Task: estimate the HSE06@PBE result for the GaO4P (110) surface in C2221, #20 (t_film = 9.9 Å).
Answer: electron affinity (EA) 3.6 eV

Q: What does DFT-PBE give for the (11-20) surface of CdZnO2 in R3m (3.4 Å film)?
A: The electron affinity (EA) is 4.0 eV.

Q: What does PBE0@PBE give for a (110)-oriented film of LiN3Si2 (roughly 9 angstroms thick, using the ordered phase's crystallographic axes)?
A: The electron affinity (EA) is 1.1 eV.

Task: estimate the hybrid DFT (HSE06) result for the (11-20) surface of CdZnS2 in R3m (3.9 Å film).
Answer: electron affinity (EA) 3.2 eV

In the lab, O2Si (amorphous) shows an electron affinity of 0.9 eV (298 K).
Q: What does HSE06@PBE give for the (110) surface of orthorhombic tridymite (O2Si) in C2221, #20 (t_film = 4.4 Å)?
A: The electron affinity (EA) is 2.5 eV.

Q: What does DFT (LDA) give for a (010) film of YScInN3 (about 7 Å thick (on the ordered crystal's own axes), with Bi for the outermost Y)?
A: The electron affinity (EA) is 3.4 eV.

Q: What does optB88-vdW give for the (11-20) surface of GaAl2As3 in P3m1 (4.0 Å film)?
A: The electron affinity (EA) is 3.7 eV.

Q: What does DFT-PBE give for the bcc Hg (001) surface (t_film = 7.6 Å)?
A: The electron affinity (EA) is 4.0 eV.

Q: What does DFT (r2SCAN) give for an ultrathin sheet of AlClO in Pmmn, #59 (3-layer)?
A: The electron affinity (EA) is 1.4 eV.

Task: estimate the HSE06@PBE result for the BrClLi2 (110) surface in P4/mmm, #123 (t_film = 21.4 Å).
Answer: electron affinity (EA) 1.2 eV

Task: estimate the hybrid DFT (HSE06) result for the Hg2MgS2Se (11-20) surface in P3m1, #156 (t_film = 8.4 Å).
Answer: electron affinity (EA) 4.2 eV

Task: estimate the DFT (LDA) result for a sheet of AlBN2.
Answer: electron affinity (EA) 2.2 eV

Task: estimate the PBE+D3(BJ) result for the AlInN2 (100) surface in Pna21, #33 (t_film = 5.8 Å).
Answer: electron affinity (EA) 4.0 eV

Q: What does DFT-PBE give for the beta-HgS (110) surface in F-43m, #216 (t_film = 12.5 Å)?
A: The electron affinity (EA) is 5.0 eV.

Task: estimate the PBE+D3(BJ) result for an ultrathin sheet of MoSSe in C2/m, #12 (2-layer).
Answer: electron affinity (EA) 4.1 eV

Q: What does rev-vdW-DF2 give for an ultrathin sheet of MoSeTe in Cm, #8 (1 ML) (remark: doubtful)?
A: The electron affinity (EA) is 4.4 eV.

Q: What does DFT-PBEsol give for the CdSe3Te2Zn4 (11-20) surface in R3m, #160 (t_film = 8.3 Å)?
A: The electron affinity (EA) is 3.8 eV.

Q: What does r²SCAN+rVV10 give for an ultrathin sheet of Bi2GeTe4 (+3% in-plane biaxial strain) (remark: doubtful)?
A: The electron affinity (EA) is 4.7 eV.

Q: What does hybrid DFT (HSE06) give for the O3Sc2 (0001) surface in P-3m1, #164 (t_film = 11.1 Å)?
A: The electron affinity (EA) is 2.3 eV.

Experiment gives the (100) surface of Ga2O3 (C2/m) an electron affinity of 4 eV (single crystal, (100) face, photoemission spectroscopy).
Task: estimate the DFT-PBE result for the monoclinic Ga2O3 (100) surface (t_film = 6.1 Å).
Answer: electron affinity (EA) 5.0 eV

Q: What does DFT (LDA) give for an ultrathin sheet of Sb2SnTe4 in R-3m, #166 (1 ML)?
A: The electron affinity (EA) is 4.5 eV.

Q: What does rev-vdW-DF2 give for an ultrathin sheet of O2PbSn in P4mm, #99 (1 ML) (remark: doubtful)?
A: The electron affinity (EA) is 2.1 eV.

As measured, KCl (Fm-3m) has an electron affinity of 0.4 eV.
Task: estimate the DFT (r2SCAN) result for the (110) surface of rock-salt KCl in Fm-3m (8.8 Å film).
Answer: electron affinity (EA) 1.0 eV

Q: What does HSE06@PBE give for the (11-20) surface of GaAlN2 in P3m1 (7.9 Å film)?
A: The electron affinity (EA) is 3.2 eV.